C18H20Ag2N8 (P-1): theory against experiment

Volume
- calculated, r2SCAN+rVV10: 9.7 Å³/atom
- expt.: 10.81 Å³/atom (273 K, diffraction)